DFT results

fluorite CdF2 in Fm-3m / HSE06@PBE / theoretical direct gap Eg,dir 5.762 eV [lab value: smallest direct gap = 8.4 eV]
ordered Cd0.5Zn0.5Te (11-20) in R3m, #160, d_slab = 6.6 Å / HSE06@PBE / theoretical direct gap Eg,dir 2.375 eV
AlVO4 in I-4m2 / HSE / theoretical direct gap Eg,dir 1.741 eV
zinc-blende Si0.5Ge0.5 / GGA-PBEsol / theoretical direct gap Eg,dir 1.580 eV
ordered In0.5Ga0.5Se0.5Te0.5 in P3m1, #156, 2D sheet, 1-layer slab / r2SCAN+D3(BJ) / theoretical direct gap Eg,dir 2.211 eV
In3NPAs in P3m1, (11-20) surface, 8.0 Å film / GGA-PBE / theoretical direct gap Eg,dir 0.677 eV
Zn3STe2 in P3m1, #156 / HSE06@PBE / theoretical direct gap Eg,dir 1.234 eV
alpha-quartz SiO2 in P3221, (0001) surface, 9.1 Å film / LDA / theoretical direct gap Eg,dir 3.760 eV [lab value: bulk SiO2 (P42/mnm): optical gap = 8.75 eV (single crystal, 290 K, optical absorption threshold)]